Relaxed structures from a DFT study of Ga on Dy's site in Dy2O3 (Ia-3)

They can include metastable forms and reference structures, such as a clean host or a free molecule. Learned potentials proposed many of the starting structures, and made any amorphous part.

A periodic cell (Dy31GaO48, charge -4), relaxed in r2SCAN with forces of up to 0.25 eV/Å left:
80
Lattice="0 0 -10.5989 0 10.5989 0 10.5989 0 0" pbc="T T T"
Dy 5.271 5.35 -10.565
Dy 10.585 5.319 -10.583
Dy 7.943 7.611 -10.558
Dy 2.675 8.308 -10.598
Dy 5.27 10.541 -10.536
O 4.048 1.579 -9.918
O 6.775 3.925 -9.572
O 1.512 6.671 -9.569
O 9.107 9.235 -9.561
O 4.473 8.761 -9.492
O 9.541 1.514 -9.254
O 1.349 9.574 -9.275
O 1.019 3.803 -9.243
O 6.397 6.756 -9.189
O 6.702 1.03 -9.104
O 3.896 4.287 -9.11
O 9.258 6.339 -9.096
Dy 5.23 2.582 -8.325
Dy 0.133 8.051 -8.214
Dy 2.261 5.283 -7.951
Dy 8.293 10.591 -7.958
Dy 7.604 5.318 -7.949
Dy 10.591 2.638 -7.618
Dy 5.201 8.036 -7.554
Ga 2.55 10.096 -7.552
O 1.318 1.151 -6.78
O 9.229 4.24 -6.787
O 3.863 6.298 -6.822
O 6.689 9.592 -6.826
O 6.41 3.861 -6.719
O 0.924 6.635 -6.694
O 9.45 9.061 -6.688
O 9.088 1.354 -6.372
O 4.493 1.877 -6.416
O 1.484 3.919 -6.329
O 6.753 6.682 -6.342
O 4.26 8.847 -5.712
Dy 5.279 0.054 -5.377
Dy 2.554 7.652 -5.373
Dy 0.123 10.466 -5.427
Dy 2.666 2.293 -5.344
Dy 7.918 2.968 -5.333
Dy 5.242 5.279 -5.339
Dy 10.576 5.259 -5.288
Dy 7.9 8.291 -5.301
O 6.819 1.382 -4.231
O 3.761 3.923 -4.231
O 9.057 6.644 -4.246
O 1.492 9.189 -4.147
O 1.04 1.463 -3.925
O 9.499 3.772 -3.92
O 4.285 6.693 -3.882
O 6.42 9.129 -3.884
O 3.918 1.045 -3.775
O 6.644 4.25 -3.821
O 1.331 6.334 -3.807
O 9.248 9.526 -3.826
Dy 5.283 2.631 -2.991
Dy 10.576 7.95 -2.986
Dy 2.3 0.003 -2.653
Dy 2.985 5.312 -2.673
Dy 7.625 10.595 -2.667
Dy 8.251 5.287 -2.647
Dy 5.286 7.964 -2.355
Dy 10.593 2.632 -2.337
O 9.227 1.068 -1.516
O 1.333 4.265 -1.527
O 6.658 6.347 -1.487
O 3.924 9.553 -1.542
O 6.371 1.481 -1.399
O 4.266 3.862 -1.402
O 9.525 6.786 -1.368
O 1.006 9.11 -1.399
O 1.475 1.396 -1.063
O 3.777 6.661 -1.074
O 6.845 9.215 -1.067
O 9.085 3.933 -1.044
Dy 0.008 0.01 -0.016
Dy 7.913 2.303 -0.014
Dy 2.668 3.008 -0.033

A periodic cell (Dy31GaO48, charge -3, atomic moments summing to 0.6 μB), relaxed in r2SCAN with forces of up to 0.28 eV/Å left:
80
Lattice="0 0 -10.5989 0 10.5989 0 10.5989 0 0" pbc="T T T"
Dy 5.255 5.301 -10.578
Dy 7.923 7.61 -10.58
Dy 2.672 8.31 -10.553
Dy 5.319 10.548 -10.57
Dy 0.082 0.086 -10.517
Dy 2.592 2.944 -10.546
O 4.24 1.686 -10.099
O 6.775 3.92 -9.564
O 1.487 6.673 -9.566
O 9.088 9.232 -9.545
O 4.427 8.883 -9.4
O 9.475 1.523 -9.219
O 0.957 3.913 -9.215
O 6.374 6.752 -9.204
O 6.703 1.005 -9.083
O 3.88 4.287 -9.081
O 9.221 6.342 -9.113
O 1.307 9.45 -9.1
Ga 2.367 0.538 -8.364
Dy 5.246 2.585 -8.345
Dy 10.579 7.94 -8.278
Dy 7.588 5.293 -7.953
Dy 2.272 5.304 -7.95
Dy 8.295 10.594 -7.943
Dy 0.051 2.603 -7.65
Dy 5.236 8.009 -7.583
O 9.245 4.256 -6.805
O 3.897 6.314 -6.795
O 6.695 9.562 -6.801
O 1.294 1.04 -6.65
O 6.381 3.839 -6.703
O 1.018 6.786 -6.66
O 9.543 9.084 -6.648
O 4.419 1.732 -6.506
O 9.085 1.368 -6.339
O 1.499 3.922 -6.336
O 6.775 6.67 -6.33
O 3.991 9.058 -6.07
Dy 5.265 0.032 -5.362
Dy 2.672 2.277 -5.322
Dy 7.93 2.99 -5.327
Dy 5.268 5.261 -5.328
Dy 10.592 5.284 -5.304
Dy 2.661 7.597 -5.283
Dy 7.915 8.286 -5.294
Dy 10.586 10.586 -5.271
O 9.086 6.66 -4.255
O 6.822 1.384 -4.246
O 3.775 3.924 -4.242
O 1.471 9.204 -4.241
O 1.018 1.481 -3.904
O 9.531 3.802 -3.933
O 4.256 6.747 -3.909
O 6.362 9.107 -3.916
O 3.921 1.042 -3.776
O 6.653 4.253 -3.811
O 1.341 6.326 -3.775
O 9.22 9.523 -3.784
Dy 5.285 2.633 -2.962
Dy 10.596 7.953 -2.97
Dy 7.617 0.003 -2.656
Dy 8.262 5.297 -2.653
Dy 2.305 10.588 -2.651
Dy 2.99 5.285 -2.632
Dy 10.584 2.642 -2.316
Dy 5.289 7.951 -2.32
O 9.247 1.05 -1.483
O 1.343 4.255 -1.498
O 6.65 6.333 -1.49
O 3.926 9.539 -1.531
O 6.417 1.476 -1.423
O 4.256 3.865 -1.406
O 9.513 6.809 -1.38
O 1.038 9.124 -1.368
O 1.491 1.392 -1.13
O 9.075 3.939 -1.053
O 6.834 9.198 -1.095
O 3.776 6.674 -1.049
Dy 7.915 2.303 -0.009
Dy 10.586 5.323 -0.011

A periodic cell (Dy31GaO48, charge -1, atomic moments summing to 0.8 μB), relaxed in r2SCAN:
80
Lattice="0 0 -10.5989 0 10.5989 0 10.5989 0 0" pbc="T T T"
O 3.813 1.377 -9.552
O 6.797 3.922 -9.561
O 1.495 6.675 -9.565
O 9.103 9.228 -9.568
O 9.568 1.491 -9.233
O 1.048 3.813 -9.225
O 6.346 6.795 -9.232
O 4.256 9.108 -9.227
O 6.674 1.035 -9.106
O 3.931 4.256 -9.098
O 9.224 6.34 -9.111
O 1.367 9.567 -9.108
Dy 5.306 2.647 -8.297
Dy 0 7.987 -8.323
Dy 2.975 0.002 -7.967
Dy 2.303 5.307 -7.954
Dy 7.611 5.295 -7.961
Dy 8.32 10.596 -7.99
Dy 0.001 2.634 -7.625
Dy 5.302 7.958 -7.615
O 1.376 1.049 -6.788
O 9.229 4.252 -6.798
O 3.928 6.347 -6.799
O 6.675 9.558 -6.8
O 4.255 1.503 -6.67
O 6.346 3.801 -6.672
O 1.039 6.798 -6.678
O 9.562 9.103 -6.677
O 9.108 1.374 -6.344
O 1.502 3.931 -6.345
O 6.796 6.669 -6.35
O 3.802 9.23 -6.349
Dy 5.298 0 -5.302
Dy 10.597 0 -5.302
Dy 2.646 2.304 -5.294
Dy 7.957 2.986 -5.298
Dy 5.298 5.299 -5.302
Dy 10.598 5.299 -5.302
Dy 2.639 7.612 -5.306
Dy 7.95 8.294 -5.31
O 6.794 1.369 -4.255
O 3.801 3.929 -4.254
O 9.094 6.667 -4.259
O 1.489 9.225 -4.26
O 1.034 1.496 -3.926
O 9.557 3.801 -3.925
O 4.25 6.796 -3.932
O 6.341 9.095 -3.934
O 3.921 1.04 -3.803
O 6.668 4.251 -3.805
O 1.367 6.347 -3.806
O 9.22 9.55 -3.816
Dy 5.294 2.64 -2.989
Dy 10.595 7.965 -2.979
Dy 2.276 0.002 -2.614
Dy 2.985 5.303 -2.643
Dy 8.294 5.291 -2.65
Dy 7.621 10.596 -2.637
Dy 10.596 2.611 -2.281
Dy 5.29 7.951 -2.306
O 9.227 1.032 -1.497
O 1.373 4.257 -1.492
O 6.666 6.342 -1.506
O 3.922 9.563 -1.498
O 6.34 1.49 -1.376
O 4.251 3.803 -1.371
O 9.548 6.785 -1.38
O 1.03 9.106 -1.372
O 6.784 9.222 -1.052
O 1.491 1.369 -1.034
O 9.102 3.924 -1.038
O 3.799 6.676 -1.043
Ga -0.001 0 -0.002
Dy 5.298 0 -0.002
Dy 7.987 2.277 -0.001
Dy 2.633 2.976 -0.001
Dy 5.298 5.299 -0.003
Dy 10.598 5.299 -0.003
Dy 7.963 7.622 -0.004
Dy 2.61 8.321 -0.004
